First-principles data

With r2SCAN, we obtain for Cu4PtO5 (P2/m) a formation enthalpy of -0.71 eV per atom.
Calculations on CH5PO3N2 (P-1) with r²SCAN+rVV10 yield a hole mass 12° off the a-axis of 1.4 mₑ, a hole effective mass at 11° from the c* axis of 8.1 mₑ and a hole effective mass m<sub>h</sub>* at 10° from the b* axis of 25 mₑ.
Calculations on CrFeV<sub>2</sub> (#123) with r2SCAN yield a stiffness matrix element C<sub>11</sub> of 234 GPa, a stiffness matrix element C<sub>12</sub> of 65.7 GPa, a stiffness matrix element C<sub>13</sub> of 37.2 GPa, a stiffness matrix element C<sub>33</sub> of 280 GPa, a stiffness matrix element C<sub>44</sub> of 82.4 GPa and a stiffness matrix element C<sub>66</sub> of 121 GPa.
With r2SCAN, we obtain for GeN<sub>2</sub>Ti<sub>3</sub> (#194) a size of the N NMR quadrupolar coupling C<sub>Q</sub> of 0.057 MHz and a highest zero-field quadrupole resonance frequency of the N nuclei of 0.042 MHz.
Calculations on AgTi<sub>2</sub>Zr (#123) with r2SCAN yield a mean atomic volume of 18.8 Å^3/atom.
Calculations on Er3Ir4Ge13 (Pm-3n) with r2SCAN yield an average volume of erbium atoms by Bader partitioning of 15.1 Å3, an average volume of iridium atoms by Bader partitioning of 20.6 Å3 and an average volume of germanium atoms by Bader partitioning of 17.7 Å3.
Calculations on KLiPtCl6 (P312) with r²SCAN+rVV10 yield an energy above hull (E<sub>hull</sub>) of 60 meV/atom, a crystal binding energy relative to isolated atoms of 3.22 eV per atom, a density of 3.23 g/cm3 and a ΔE<sub>f</sub> with SOC of -1.390 eV per atom.
Calculations on Pt<sub>6</sub>SbV (#123) with r2SCAN yield a CIE L* of 81, a color coordinate a* of 0.00, a b* (CIELAB color) of -1 and a CIE 1976 a,b chroma of 1.
With r²SCAN+rVV10, we obtain for Zn2InF8 (P-1) an electron occupation of the 3d subshell per zinc atom of 9.8, a band center ε_3d − E<sub>VBM</sub> of occupied Zn states of -3.90 eV, an electron occupation of the 5s subshell per indium atom of 0.4, a band center ε_5s − E<sub>VBM</sub> of occupied In states of -4.85 eV, an electron occupation of the 5p subshell per indium atom of 0.5 and a band center ε_5p − E<sub>VBM</sub> of occupied In states of -3.09 eV.
Calculations on α-lead tetragermanate with r2SCAN yield a mean atomic volume of 12.8 Å^3/atom. Measurements on it find a volume of 12.78 Å³/atom (diffraction).
Calculations on C28H20N4O10 (P-1) with r²SCAN+rVV10 yield a formation enthalpy of -0.24 eV per atom.
With HSE06, we obtain for RbFeS2 (C2/c) a computed direct gap E<sub>g</sub>^dir of 2.68 eV.